Experimentally, Cs2O (R-3m) has a volume of 33.10 Å³/atom (diffraction). We ran PBE on cubic cesium oxide (Fd-3m) and found that its volume is 36.7 Å³ per atom.